First-principles data

We ran LDA on the (010) surface plane of oP10-FeB<sub>4</sub> (film thickness 7.9 Å) and found that its net moment is 0.0 μB per atom.
When the V<sub>Bi</sub> (q = 0) defect in a sheet of BiSbTe<sub>3</sub> (20 atoms/cell) is calculated with PBE+D3(BJ) (remark: doubtful: the cell, or its vacuum, may be too small for this result), the work function is 4.6 eV.
We ran PBEsol on the Fe<sub>Co</sub> defect in trigonal Co<sub>2</sub>NiSi<sub>6</sub> (P-3m1) (25% Fe-doped) and found that its density of states within about 0.4 eV of the Fermi level is 0.308 states/eV per atom.
We ran r2SCAN on the Pb<sub>Bi</sub> defect (site 3 of 5) in trigonal Bi<sub>5</sub>SbSe<sub>6</sub> (P3m1) (substitution level 1/15) (remark: doubtful: the moment doesn't fit the electron count, so bands are partly filled on this k-mesh) and found that its net spin moment of the cell is 0.556 μB and its largest spin moment on one atom is 0.058 μB.
We ran PBEsol on the (11-20) surface plane of wurtzite AlAs (P6<sub>3</sub>mc) (film thickness 4.0 Å) and found that its mean distance to the nearest neighbour is 2.405 Å, its distance between the film's outermost nuclei is 2.455 Å and its shortest distance between two atoms is 2.405 Å.
When a slab model of the (11-20) surface of ScB<sub>2</sub> (t ≈ 8 Å, outermost Sc atoms replaced with Y) is calculated with PBEsol, the mean distance to the nearest neighbour is 1.971 Å, the height between the outermost atoms is 6.893 Å and the distance from a replaced site to the nearest atom of the rest of the film is 2.625 Å.
When monoclinic SnGe<sub>2</sub>N<sub>4</sub> (P2<sub>1</sub>/m) is calculated with PBE, the lattice constant a is 8.368 Å, the lattice constant b is 3.227 Å, the lattice constant c is 8.429 Å, the density is 5.349 g/cm³, the mean distance to the nearest neighbour is 1.887 Å and the β of the conventional cell is 119.2 °.
When HfTi2N3 (P-3m1) is calculated with PBEsol, the lowest optical phonon at the zone centre (negative if imaginary) is 148.5 cm⁻¹.
We ran PBE+D3(BJ) on an ultrathin sheet of monoclinic ordered In<sub>0.75</sub>Ga<sub>0.25</sub>Se (Pm) (2-layer slab) (remark: doubtful) and found that its electron affinity is 4.4 eV.
When rhombohedral La<sub>3</sub>LuZr<sub>4</sub>O<sub>14</sub> (R-3m) is calculated with PBE (remark: doubtful: it includes the strain energy of another functional's geometry), the energy of formation is -3.5 eV per atom.
We ran PET-MAD-S 1.6 (machine-learned potential) on the (10-10) surface plane of C14 Laves phase ZrRe<sub>2</sub> (film thickness 13.7 Å) and found that its surface energy is 2.9 J/m².
We ran PET-OMAD-S+D3(BJ) (machine-learned potential) on the (10-10) surface plane of cinnabar (HgS) (P3<sub>2</sub>21) (film thickness 8.3 Å) and found that its surface energy is 1.0 J/m².
We ran PBE on Sc substituting for Zr in ZrTiSi4 (Amm2) (20% Sc) and found that its lattice constant a is 3.620 Å, its lattice constant b is 3.627 Å, its lattice constant c is 14.24 Å, its mean distance from the doped site to its 10 nearest neighbours is 2.798 Å and its change in volume per atom is -0.042 %.
We ran revPBE on orthorhombic ordered Ba<sub>0.5</sub>Sr<sub>0.5</sub>TiO<sub>3</sub> (Imm2) and found that its energy of formation is -2.9 eV per atom.
We ran vdW-DF on the (010) surface plane of orthorhombic Ta<sub>2</sub>O<sub>5</sub> (Pmmn) (film thickness 13.0 Å) (remark: doubtful: it includes the strain energy of another functional's geometry) and found that its surface energy is 0.6 J/m².
We ran RPBE on the (010) surface plane of monoclinic PbZnS<sub>2</sub> (Cm) (film thickness 5.7 Å) (remark: doubtful: the cells may differ in a second way, such as a distortion that only some of them made, so their differences needn't come from the stated change) and found that its calculated band gap is 0.8 eV.
We ran HSE06 on the (100) surface plane of orthorhombic RbAuS (Cmcm) (film thickness 16.5 Å) and found that its calculated band gap is 2.9 eV.
When rhombohedral FeBi<sub>2</sub>Se<sub>4</sub> (R-3m) is calculated with rev-vdW-DF2, the lattice constant a is 4.023 Å, the lattice constant c is 38.32 Å, the density is 7.323 g/cm³, the mean distance to the nearest neighbour is 2.770 Å and the mean spacing of the layers is 12.77 Å.
We ran PBE on the (100) surface of CuBiSCl2 (Cmcm) (6.0 Å film) and found that its electron affinity is 4.5 eV.
We ran PBEsol on the Br<sub>Te</sub> defect in trigonal PtSeTe (P3m1) (substitution level 1/9) and found that its lattice constant a is 3.906 Å, its lattice constant c is 4.946 Å, its mean distance from the doped site to its 3 nearest neighbours is 2.649 Å and its change in volume per atom is -0.243 %.
We ran LDA on a sheet of InGa5Se6 (Cm) (1 layer) (remark: doubtful) and found that its ionization potential is 5.8 eV.
When the (100) surface of NbWSi4 (C2/m) (4.0 Å film) is calculated with rev-vdW-DF2, the density of states within about 0.2 eV of the Fermi level is 0.919 states/eV per atom.
Measurements on WSSe (alloy, P63/mmc) find an optical gap of 1.77 eV (1 layer, micro-photoluminescence peak). When a sheet of WSSe (Cm) (1 layer) is calculated with TPSS, the calculated smallest direct gap is 1.707 eV.
When the Ga<sub>Cd</sub> defect in trigonal CdHgZnTe<sub>3</sub> (P3m1) (substitution level 1/4) is calculated with r2SCAN (remark: doubtful: the moment doesn't fit the electron count, so bands are partly filled on this k-mesh), the net spin moment of the cell is 0.754 μB and the largest spin moment on one atom is 0.139 μB.
When the Mn<sub>Ti</sub> defect in rhombohedral Hf<sub>2</sub>Ti<sub>2</sub>C<sub>3</sub>N (R-3m) (substitution level 1/8) is calculated with PBE, the density of states within about 0.4 eV of the Fermi level is 0.180 states/eV per atom, the spin polarisation near the Fermi level is -11.03 %, the net spin moment of the cell is 2.024 μB and the largest spin moment on one atom is 2.174 μB.
When rhombohedral CoIrNi<sub>2</sub>Si<sub>8</sub> (R-3m) is calculated with MACE-MPA-0 (machine-learned potential) (remark: doubtful: the cell and its end members may not have kept one structure), the energy of mixing from CoNiSi4 and IrNiSi4 in the R-3m structure is 7.029 meV/atom.
We ran PBEsol on the (11-20) surface plane of trigonal ordered Sn<sub>0.5</sub>Ge<sub>0.5</sub> (P3m1) (slab thickness 6.5 Å, H-passivated) and found that its distance between the film's outermost nuclei other than H is 4.639 Å and its shortest distance between two atoms other than H is 2.462 Å.
When CuTe2Cl (P21/c) is measured, the volume is 27.39 Å³/atom (diffraction). When monoclinic CuTe<sub>2</sub>Cl (P2<sub>1</sub>/c) is calculated with PBE+D3(BJ), the volume is 26 Å³ per atom.
When the (100) surface plane of tetragonal LaRh<sub>2</sub>B<sub>2</sub>C (I4/mmm) (film thickness 7.7 Å) is calculated with PBEsol, the density of states within about 0.2 eV of the Fermi level is 0.361 states/eV per atom.
When monoclinic ordered HfSTe<sub>0.5</sub>Se<sub>0.5</sub> (Pm) is calculated with PBE+D3(BJ), the calculated band gap is 0.0 eV.
We ran SevenNet-0 (machine-learned potential) on the (001) surface plane of C49-TiSi<sub>2</sub> (film thickness 7.2 Å) and found that its surface energy is 1.4 J/m².
We ran PBEsol on the (110) surface plane of tetragonal TiCo<sub>2</sub>Al (P4/mmm) (film thickness 8.3 Å) and found that its work function is 4.6 eV.